Formula & Symmetry & System & Functional & Remark & Highest-frequency Γ mode without LO–TO splitting [cm^-1] & expt. \\
\hline
ScMoV4 & F-43m & - & HSE06 hybrid DFT & without LO-TO splitting & 285 & - \\
montroydite (HgO) & Pnma & +1.12% shear strain between [100] and [001] & r²SCAN+D3(BJ) & without LO-TO splitting & 592 & - \\
CrVO4-type indium vanadate & - & ε$_{biax}$ = +1.5% in the (100) plane & DFT (PBEsol) & without LO-TO splitting & 926 & unstrained InVO4 (Cmcm): highest zone-centre phonon = 918 cm⁻¹ (Raman) \\
ringwoodite (magnesium orthosilicate) & - & ε_[111] = -3%, uniaxial & r2SCAN meta-GGA & without LO-TO splitting & 862 & unstrained Mg2SiO4 (spinel, Fd-3m): highest zone-centre phonon = 837 cm⁻¹ (powder, micro-Raman) \\